Calculations on HoVO4 [I41/amd] with vdW-DF2 yield an elastic modulus C33 of 281 GPa, an elastic modulus C44 of 45.4 GPa and an elastic modulus C66 of 19.5 GPa. When HoVO4 (I41/amd) is measured, the C33 is 310.5 GPa, the C44 is 48.5 GPa and the C66 is 16.07 GPa.

With PBE, we obtain for LiF [Fm-3m] an elastic modulus C33 of 108 GPa, an elastic modulus C44 of 60.3 GPa and an elastic modulus C66 of 60.3 GPa. In experiments on it, the C44 is 63.2 GPa (single crystal).

Calculations on catangasite (Ca3Ga3TaSi2O14) with PBEsol yield a G (polycrystalline average) of 33.8 GPa, a tensile modulus (isotropic) of 91.8 GPa, an isotropic transverse contraction ratio of 0.358, an elastic modulus C11 of 150 GPa, an elastic modulus C12 of 76.2 GPa and an elastic modulus C13 of 78.3 GPa. Experiment gives it a C11 of 159.8 GPa (4.2 K, ultrasonic pulse-echo), a C12 of 74.6 GPa (296 K, at constant electric field) and a C13 of 77.6 GPa (296 K, at constant electric field).

With PBE0, we obtain for BaV2O6·H2O [P212121] (r2SCAN-optimized structure) a computed bandgap of 5.5 eV.

With AM05, we obtain for FeV2O4 [Fd-3m] a volume of 10 Å³/atom. Experimentally, it has a volume of 10.79 Å³/atom (diffraction).

Calculations on srebrodolskite (Ca2Fe2O5) with PBE yield a formation enthalpy of -2.1 eV per atom. Experimentally, it has a formation enthalpy of -511.3 kcal/mol (298 K).

With PBE+D3, we obtain for Sr3Cu2Sc2O5S2 [I4/mmm] a computed bandgap of 1.9 eV. Measurements on Sr3Cu2Sc2O5S2 (I4/mmm) find an optical gap of 3.1 eV (polycrystal, direct, bulk sample).

With rev-vdW-DF2, we obtain for L12 TaRh3 [Pm-3m] a volume of 14 Å³/atom. Experimentally, it has a volume of 14.38 Å³/atom (diffraction).